Zn₃TeS₂ (Cc) / r2SCAN+rVV10 / volume: 22.0 Å³/atom
SrZnO2 (P4/mmm) / r²SCAN / volume: 13.8 Å³/atom; vs experiment: SrZnO2 (Pnma): volume = 13.90 Å³/atom (diffraction)
tin(II) tungstate (Pbcn) / r2SCAN+rVV10 / volume: 14.8 Å³/atom; vs experiment: SnWO4 (Pnna): volume = 13.65 Å³/atom (diffraction)
Ca₂Ni₃O₈ (C2/m) / r2SCAN+U / volume: 11.0 Å³/atom